First-principles data

Calculations on a (010)-oriented Sn2PbBaS4 surface (space group C2/m, no. 12) (thickness t = 4.2 Å) with GGA-PBEsol yield an ionization potential of 4.39 eV. Calculations on the C_Si⁰ defect (next to 4 C) in ordered SnSi1.5Ge0.5C2 (space group Cm, no. 8) (supercell size: 30 atoms) with optB88-vdW yield a density of states within about 0.4 eV of the Fermi level of 0.100 states/eV per atom. With GGA-PBEsol, we obtain for a (001)-oriented MnP-type palladium monosilicide surface (space group Pnma, no. 62) (thickness t = 12.1 Å) (remark: doubtful: it includes the strain energy of another functional's geometry) a surface energy of 1.82 J/m². With r²SCAN, we obtain for a (11-20)-oriented PbSb2O6-type calcium metaantimonate surface (space group P-31m, no. 162) (thickness t = 8.0 Å) a surface energy of 1.50 J/m². Calculations on a 2D form of MoSSe (space group Cm, no. 8) (1L) with HSE06@PBE yield a computed band gap of 2.23 eV. In the lab, MoSSe (P3m1) shows an optical gap of 1.68 eV (film, 1 layer, photoluminescence). Calculations on the Bi_Ti defect in 1T-titanium(IV) sulfide (space group P-3m1, no. 164) (biaxial ε∥ = +1% on (0001), doping level 1/9) with rev-vdW-DF2 yield a lattice constant a of 3.417 Å, a lattice constant c of 5.711 Å, a mean distance from the doped site to its 6 nearest neighbours of 2.659 Å and a change in volume per atom of 1.521 %. Calculations on Ru substituting for Ir in IrS2 (space group Pa-3) (1 in 8) with GGA-PBEsol yield a lattice constant a of 5.666 Å, a mean distance from the doped site to its 6 nearest neighbours of 2.321 Å and a change in volume per atom of -0.682 %. Calculations on a (0001)-oriented 4H-elemental silver surface (space group P63/mmc, no. 194) (thickness t = 16.9 Å) with GGA-PBEsol yield a density of states within about 0.2 eV of the Fermi level of 0.295 states/eV per atom. Calculations on SnSi3 (space group R-3m) with r²SCAN yield a lattice constant a of 4.046 Å and a lattice constant c of 39.82 Å. Calculations on the V_O⁰ defect in magnesia (space group Fm-3m, no. 225) (54-atom supercell, Mg-rich conditions) with GGA-PBEsol yield a formation energy of 1.25 eV. With PET-MAD-S 1.6 (machine-learned potential), we obtain for InSc2Y2N5 (space group I4/mmm, no. 139) a formation energy of -1.63 eV per atom. Calculations on SnZrSr2O6 (space group C2/m, no. 12) with rigid-ion Morse (force field) yield a shear modulus (Hill average) of 76.16 GPa, a Young's modulus (Hill average) of 196.5 GPa, a highest zone-centre vibration of the computed cell of 899.2 cm⁻¹ and an energy of mixing from SrSnO3 and SrZrO3 in the Imma structure of 0.863 meV/atom. With PET-OMat-S (machine-learned potential), we obtain for CoFeB2 (space group Pmn21, no. 31) a lowest optical phonon at the zone centre (negative if imaginary) of 188.3 cm⁻¹. Calculations on the V_Te⁰ defect (next to 3 Cd and 1 Mn) in MnCdTe2 (space group Cm, no. 8) (supercell size: 32 atoms, reference: pure elements) with r²SCAN (remark: doubtful: it includes the strain energy of another functional's geometry) yield a formation energy of 2.29 eV. Calculations on a (110)-oriented Al3PN2 surface (space group Cmc21, no. 36) (thickness t = 15.1 Å) with HSE yield an ionization potential of 6.25 eV. Calculations on a (110)-oriented Al2NiRu surface (space group P4/mmm, no. 123) (thickness t = 10.5 Å) with r²SCAN yield a density of states within about 0.2 eV of the Fermi level of 0.450 states/eV per atom. With HSE06@PBE, we obtain for Ruddlesden-Popper barium orthoplumbate (space group I4/mmm, no. 139) a computed band gap of 2.36 eV. When it is measured, the band gap is 1.7 eV (tetragonal, powder). With PW91, we obtain for ordered Ga0.5Al0.5As0.5Sb0.5 (space group R3m, no. 160) (at a (0001) biaxial strain of +2%, indices referred to the ordered structure's axes) a computed widest gap near the Fermi level of 0.237 eV and a computed gap between filled and empty levels of 0.237 eV. Calculations on platinum digermanide (space group Pnnm, no. 58) with SevenNet-l3i5 (machine-learned potential) yield a formation energy of -0.35 eV per atom. With GGA-PBEsol, we obtain for a (100)-oriented MgCuS2 surface (space group C2/m, no. 12) (thickness t = 10.0 Å) a density of states within about 0.2 eV of the Fermi level of 0.471 states/eV per atom. With PET-OMat-S (machine-learned potential), we obtain for GaLaSb2 (space group C2221, no. 20) a formation energy of -0.69 eV per atom. Calculations on beta-trisilicon tetranitride with GGA-PBEsol yield a volume of 10.5 Å³ per atom. As measured, it has a volume of 10.39 Å³/atom (200 K, diffraction). With MACE-MPA-0 (machine-learned potential), we obtain for theta-aluminium oxide (space group C2/m, no. 12) a volume of 9.7 Å³ per atom. In experiments on it, the volume is 9.37 Å³/atom (diffraction). Calculations on a (001)-oriented AgZr2 surface (space group I4/mmm, no. 139) (thickness t = 17.9 Å) with GGA-PBEsol yield a work function of 3.84 eV.